Computed values

According to r2SCAN+rVV10, RbCdPuTe<sub>3</sub> (space group Cmcm, orthorhombic) has an electron effective mass m<sub>e</sub>* along the c direction of 1.9 m₀ and an electron effective mass along the a axis of 6.6 m₀.
At the r2SCAN level, HfNbO4 (space group No. 109) shows a m<sub>n</sub>* parallel to the (001) plane of 1.4 m₀ and an electron effective mass m<sub>e</sub>* along the c direction of 2.9 m₀.
According to r2SCAN+U+rVV10, CrSO<sub>4</sub>·5H<sub>2</sub>O (space group P-1, triclinic) has an electron effective mass at 8° from [110] of 27 m₀.
At the r2SCAN+rVV10 level, C<sub>4</sub>H<sub>10</sub>Cl<sub>2</sub>N<sub>6</sub>O<sub>4</sub>Zn (space group P2<sub>1</sub>/c, monoclinic) shows an electron effective mass m<sub>e</sub>* along the b direction of 2.3 m₀, an electron mass 3° off the a-axis of 3.0 m₀ and an electron effective mass m<sub>e</sub>* at 3° from the (001) normal of 10 m₀.
According to r2SCAN+rVV10, SrEuI<sub>4</sub> (space group P2/m, monoclinic) has an electron effective mass m<sub>e</sub>* along the b direction of 0.46 m₀, an electron effective mass m<sub>e</sub>* at 6° from the (001) normal of 0.68 m₀ and an electron mass 6° off the a-axis of 0.83 m₀.
According to r2SCAN, Pd<sub>2</sub>V<sub>2</sub>O<sub>7</sub> (space group C2/c, monoclinic) has a conduction-band effective mass at 8° from the c axis of 1.1 m₀, an electron effective mass m<sub>e</sub>* along the b direction of 2.2 m₀ and an effective electron mass at 8° to the a* axis of 4.7 m₀.
At the r2SCAN level, GaIrSe<sub>3</sub> (space group Pnma, orthorhombic) shows an electron effective mass along the a axis of 0.91 m₀, an electron effective mass m<sub>e</sub>* along the b direction of 0.94 m₀ and an electron effective mass m<sub>e</sub>* along the c direction of 1.2 m₀.
At the r2SCAN level, AcNpO<sub>4</sub> (space group C2/c, monoclinic) shows a conduction-band effective mass at 12° from the c axis of 9.6 m₀, an electron effective mass m<sub>e</sub>* along the b direction of 20 m₀ and an effective electron mass at 12° to the a* axis of 23 m₀.
According to r2SCAN, CaAg<sub>2</sub>SiF<sub>8</sub> (space group P2/m, monoclinic) has an electron effective mass m<sub>e</sub>* along the c direction of 0.62 m₀, an electron effective mass m<sub>e</sub>* along the b direction of 0.63 m₀ and an effective mass of electrons normal to the (100) plane of 0.72 m₀.
At the r2SCAN+rVV10 level, TeCl (space group C2/m) shows an electron effective mass m<sub>e</sub>* along the b direction of 0.15 m₀, an electron effective mass along the a axis of 0.42 m₀ and an electron effective mass perpendicular to the ab plane of 9.8 m₀.
At the r2SCAN+U level, MnSiO<sub>3</sub> (space group C2/c, monoclinic) shows an electron effective mass m<sub>e</sub>* at 7° from the (001) normal of 0.45 m₀, an electron effective mass m<sub>e</sub>* along the b direction of 0.47 m₀ and an electron mass 7° off the a-axis of 0.50 m₀.
At the r2SCAN+rVV10 level, orthorhombic Bi<sub>2</sub>Se<sub>3</sub> (space group Pnma, orthorhombic) shows an electron effective mass m<sub>e</sub>* along the b direction of 0.34 m₀, an electron effective mass m<sub>e</sub>* along the c direction of 0.46 m₀ and an electron effective mass along the a axis of 0.54 m₀. In the lab, Bi2Se3 (R-3m) shows an electron mass of 0.24 m_e (single crystal, along c, 60 K, photon-energy-dependent ARPES). In the lab, Bi2Se3 (rhombohedral tetradymite, R-3m) shows an electron mass of 0.12 m_e (single crystal, in the basal plane, Shubnikov-de Haas oscillations).
At the r2SCAN level, NbTeO<sub>5</sub> (space group P1, triclinic) shows a m<sub>e</sub>* at 11° from b of 1.0 m₀, an electron effective mass m<sub>e</sub>* at 16° from the (001) normal of 1.3 m₀ and an electron mass 15° off the a-axis of 1.5 m₀.
According to r2SCAN, Rb<sub>4</sub>CeO<sub>4</sub> (space group P-1, triclinic) has an electron effective mass at 9° from [1−10] of 3.2 m₀, an electron effective mass at 26° from [110] of 4.4 m₀ and a conduction-band effective mass at 15° from the c axis of 5.3 m₀.
At the r2SCAN level, Rb<sub>3</sub>BiV<sub>2</sub>O<sub>8</sub> (space group P-3m1, trigonal) shows a m<sub>n</sub>* parallel to the (001) plane of 3.1 m₀ and an electron effective mass m<sub>e</sub>* along the c direction of 11 m₀.
At the r2SCAN level, LiNbO3 (space group R3m) shows a m<sub>n</sub>* parallel to the (001) plane of 1.2 m₀ and an electron effective mass m<sub>e</sub>* along the c direction of 1.1 m₀.